First-principles data

compound & symmetry & case & experiment & functional & remark & result \\
\hline
Co2Al13Ge & Amm2 & - & - & PBE & - & calculated density 3.617 g/cm3; mean nearest-neighbour distance 2.628 Å; unit-cell edge length a 9.639 Å; unit-cell edge length b 5.412 Å; c 9.526 Å; mean bond length between the Ge site and its 12 nearest neighbours 2.887 Å \\
Fe2Pt & R32 & - & - & PBEsol & - & calculated density 13.10 g/cm3; mean nearest-neighbour distance 2.623 Å; unit-cell edge length a 4.574 Å; mean bond length between the Fe site and its 12 nearest neighbours 2.636 Å \\
KYHg2Cl8 & Cm & - & - & PBEsol & - & calculated density 3.375 g/cm3; mean nearest-neighbour distance 2.534 Å; unit-cell edge length a 22.83 Å; unit-cell edge length b 5.038 Å; c 7.025 Å; conventional-cell β 98.24 deg \\
PbHg3Se2Te2 & Pm & - & - & PBE & - & calculated density 7.074 g/cm3; mean nearest-neighbour distance 2.780 Å; unit-cell edge length a 7.804 Å; unit-cell edge length b 4.641 Å; c 15.95 Å; conventional-cell β 96.69 deg \\
In2Al3SbAs4 & Cm & - & - & r2SCAN & - & calculated density 4.660 g/cm3; mean nearest-neighbour distance 2.517 Å; unit-cell edge length a 21.90 Å; unit-cell edge length b 4.187 Å; c 5.903 Å; conventional-cell β 105.4 deg \\
HfW2N3 & P-3m1 & - & - & PBEsol & - & calculated density 15.60 g/cm3; mean nearest-neighbour distance 2.160 Å; unit-cell edge length a 3.067 Å; c 7.683 Å; mean bond length between the W site and its 6 nearest neighbours 2.179 Å \\
α-Hf & - & - & density = 13.36 g/cm³ (298 K, theoretical (fully dense)), a = 3.2, c = 5.07 Å (hcp, 298 K) & r2SCAN & - & calculated density 13.33 g/cm3; unit-cell edge length a 3.195 Å; c 5.031 Å \\
CsTiOSe & Pmm2 & - & - & PBE & - & calculated density 4.154 g/cm3; mean nearest-neighbour distance 2.348 Å; unit-cell edge length a 3.610 Å; unit-cell edge length b 4.366 Å; c 6.994 Å; mean bond length between the Cs site and its 2 nearest neighbours 3.006 Å \\
Suzuki phase Na6MnCl8 & - & [110] axis strained uniaxially by +1.5% & - & PBEsol & - & calculated density 2.269 g/cm3; mean nearest-neighbour distance 2.664 Å; minimum first-shell distance around Mn 2.524 Å; distance from Mn to its farthest first-shell neighbor 2.528 Å; strain averaged over the two transverse directions -0.400 % \\
MgIrAs2 & R3m & - & - & PBE & - & calculated density 6.351 g/cm3; mean nearest-neighbour distance 2.425 Å; unit-cell edge length a 4.065 Å; c 20.09 Å; mean bond length between the Ir site and its 4 nearest neighbours 2.394 Å \\
Ba2SrZr3O9 & Pmm2 & - & - & PBE & - & calculated density 5.757 g/cm3; mean nearest-neighbour distance 2.257 Å; unit-cell edge length a 4.215 Å; unit-cell edge length b 12.64 Å; c 4.222 Å; mean bond length between the Zr site and its 5 nearest neighbours 2.103 Å \\
ScInN2 & P-3m1 & - & - & PBEsol & - & calculated density 6.565 g/cm3; mean nearest-neighbour distance 2.272 Å; unit-cell edge length a 3.232 Å; c 15.75 Å \\
In2Ga3AlSb6 & P3m1 & - & - & PBEsol & - & calculated density 5.400 g/cm3; mean nearest-neighbour distance 2.694 Å; unit-cell edge length a 4.409 Å; c 21.85 Å; mean bond length between the Sb site and its 4 nearest neighbours 2.712 Å \\
GaAlN2 & P3m1 & - & - & PBE & - & calculated density 4.623 g/cm3; mean nearest-neighbour distance 1.922 Å; unit-cell edge length a 3.172 Å; c 5.143 Å; mean bond length between the N site and its 4 nearest neighbours 1.938 Å \\
InAs & Immm & - & InAs (zincblende, F-43m): density = 5.667 g/cm³ & PBE & - & calculated density 6.618 g/cm3; mean nearest-neighbour distance 2.876 Å; unit-cell edge length a 4.042 Å; unit-cell edge length b 4.092 Å; c 5.757 Å; mean bond length between the As site and its 8 nearest neighbours 3.168 Å \\
Sc2O3 & R-3m & - & Sc2O3 (Ia-3): density = 3.8 g/cm³ & PBEsol & - & calculated density 2.142 g/cm3; mean nearest-neighbour distance 1.897 Å; unit-cell edge length a 6.345 Å; c 9.199 Å; mean bond length between the Sc site and its 3 nearest neighbours 1.897 Å \\
OsGe & P213 & - & - & PBEsol & - & calculated density 15.03 g/cm3; mean nearest-neighbour distance 2.439 Å; unit-cell edge length a 4.880 Å; mean bond length between the Ge site and its 4 nearest neighbours 2.468 Å \\
Ge4SeS3 & Cm & - & - & PBE & - & calculated density 4.486 g/cm3; mean nearest-neighbour distance 2.555 Å \\
K2SnWO6 & Fm-3m & - & - & r2SCAN & - & calculated density 6.228 g/cm3; mean nearest-neighbour distance 2.119 Å; unit-cell edge length a 7.981 Å; mean distance between the K site and its first-shell neighbors 2.823 Å \\
Ta2NbTiSi4 & Pmm2 & - & - & r2SCAN & - & calculated density 8.196 g/cm3; mean nearest-neighbour distance 2.608 Å; unit-cell edge length a 3.393 Å; unit-cell edge length b 7.752 Å; c 4.737 Å; mean bond length between the Nb site and its 6 nearest neighbours 2.655 Å \\
SnZnTe2 & P63mc & - & - & PBE & - & calculated density 4.866 g/cm3; mean nearest-neighbour distance 2.784 Å; unit-cell edge length a 4.367 Å; c 18.16 Å; mean bond length between the Sn site and its 4 nearest neighbours 3.206 Å \\
Ge2N2O & Cmc21 & - & a = 9.312, b = 5.755, c = 5.105 Å (diffraction, on the paper's own axes) & PBE & - & calculated density 4.408 g/cm3; mean nearest-neighbour distance 1.805 Å; unit-cell edge length a 9.433 Å; unit-cell edge length b 5.839 Å; c 5.179 Å; mean bond length between the Ge site and its 4 nearest neighbours 1.831 Å \\
wurtzite HgTe & P63mc & - & HgTe (F-43m): density = 8.079 g/cm³ (single crystal, 290 K) & PBEsol & - & calculated density 7.834 g/cm3; mean nearest-neighbour distance 2.825 Å; unit-cell edge length a 4.609 Å; c 7.562 Å; mean bond length between the Hg site and its 4 nearest neighbours 2.827 Å \\
Ca6CoPdTi2O12 & R32 & - & - & PBEsol & doubtful: a missing or small moment may come from starting with too little spin, or none & calculated density 4.394 g/cm3; mean nearest-neighbour distance 2.073 Å; unit-cell edge length a 9.191 Å; c 10.75 Å; mean bond length between the Pd site and its 6 nearest neighbours 2.297 Å \\
LaScF6 & P2/m & - & - & PBE & - & calculated density 4.061 g/cm3; mean nearest-neighbour distance 2.215 Å; unit-cell edge length a 4.437 Å; unit-cell edge length b 4.012 Å; c 6.845 Å; conventional-cell β 91.46 deg \\
SeS & C2 & C2-type order, 33% pairs of dissimilar atoms & SeS (phase not stated): density = 3.29 g/cm³ & PBE+D3(BJ) & - & calculated density 3.836 g/cm3; mean nearest-neighbour distance 2.205 Å; unit-cell edge length a 11.88 Å; conventional-cell β 126.7 deg \\
WMoS4 & P-3m1 & - & - & rev-vdW-DF2 & - & calculated density 6.294 g/cm3; mean nearest-neighbour distance 2.413 Å; unit-cell edge length a 3.170 Å; c 24.75 Å; mean bond length between the S site and its 3 nearest neighbours 2.413 Å \\
BN & P63/mmc & - & BN (cubic, zincblende, F-43m): density = 3.48 g/cm³ (theoretical density) & PBEsol & - & calculated density 3.853 g/cm3; mean nearest-neighbour distance 1.749 Å; unit-cell edge length a 2.484 Å; c 4.004 Å; shortest interatomic distance involving B 1.749 Å \\
Pb2TiVO6 & P4/mmm & - & - & r2SCAN & - & calculated density 8.468 g/cm3; mean nearest-neighbour distance 2.110 Å; unit-cell edge length a 3.895 Å; c 7.874 Å; mean bond length between the Pb site and its 12 nearest neighbours 2.764 Å \\
GeSi5 & C2/m & - & - & LDA & - & calculated density 2.927 g/cm3; mean nearest-neighbour distance 2.343 Å; unit-cell edge length a 19.90 Å; unit-cell edge length b 3.834 Å; c 6.336 Å; conventional-cell β 90.01 deg \\
Bi & C2/m & - & Bi (phase not stated): density = 9.8 g/cm³ (solid phase) & PBEsol & - & calculated density 10.74 g/cm3; mean nearest-neighbour distance 3.177 Å; unit-cell edge length a 6.931 Å; unit-cell edge length b 6.057 Å; c 3.342 Å; conventional-cell β 112.9 deg \\
CsCl-type BeTi & - & - & a = 2.94 Å (B2, CsCl type, metastable phase, approximate stoichiometry) & PBEsol & - & calculated density 3.853 g/cm3; mean nearest-neighbour distance 2.516 Å; unit-cell edge length a 2.905 Å; mean bond length between the Ti site and its 8 nearest neighbours 2.516 Å \\